Simulation summary

## YBiO4 in P2/c, monoclinic
HSE06 results
theoretical least direct gap: 2.22 eV

## Ca2Mn3O8 in C2/m, monoclinic
r2SCAN+U results
remark: the magnetic order is undecided
largest atomic moment: 2.64 μB
magnetisation: 0.70 T
lead of parallel spins over the best other order: 0.0 meV per magnetic atom
experiment: ordered moment 2.5 μB (for Mn, 4 K, neutron powder diffraction)

## Mg2Ga2Te2S3 in P-3m1, trigonal
HSE06 results
theoretical band gap: 2.03 eV

## Ti2CN in P4/mmm, tetragonal, dilute limit of Pt doping
r2SCAN results
heat of solution of Pt: 3.62 eV
heat of solution of Pt at saturation: 4.61 eV
change of volume by one atom of Pt: 16.8 Å³

## Gd2W2O9 in P2_1/c, monoclinic
r2SCAN+U results
bulk modulus: 133 GPa

## Sm3Cu6Sn5 in Immm, orthorhombic
r2SCAN results
remark: 4f moments left out
net moment: 0.00 μB/atom

## LuWO4 in Cmmm, orthorhombic
r2SCAN+U results
bulk modulus: 206 GPa

## GdNiAl2 in Cmcm, orthorhombic, (010) slab
r2SCAN results
work function: 2.72 eV

## Zr2CdN in P6_3/mmc, hexagonal, (10-13) slab
r2SCAN results
surface energy: 1.67 J/m2

## YTc4P2 in Cmmm
r2SCAN results
density: 8.30 g/cm³
energy above competing phases: -40 meV/atom
cohesive energy: 5.92 eV/atom
states at Fermi level: 0.37 per eV per atom

## Mg3TeO6 in R-3, neutral O vacancy, O-rich
r2SCAN+rVV10 results
defect formation energy: 3.95 eV

## Ca3SnV4(PO4)8 in Cm, monoclinic, pH: 7
a Pourbaix diagram (r2SCAN+U, with tabulated energies of ions and oxides) results
driving force to decompose in water at pH 7 and 1.23 V: 0.23 eV per atom
share of its atoms other than O and H that dissolve or leave as gas at pH 7 and 1.23 V: 94 %
volume of the solids with oxygen that it turns into at pH 7 and 1.23 V, over its own: 0.1